Calculated properties

hexagonal chromium zinc boride Cr2ZnB (P6_3/mmc, hexagonal) / r2SCAN meta-GGA / volume: 11.3 Å3/atom
rock-salt SrO (Fm-3m) / r2SCAN meta-GGA / volume: 17.3 Å3/atom [experiment: volume = 17.01 Å³/atom (diffraction)]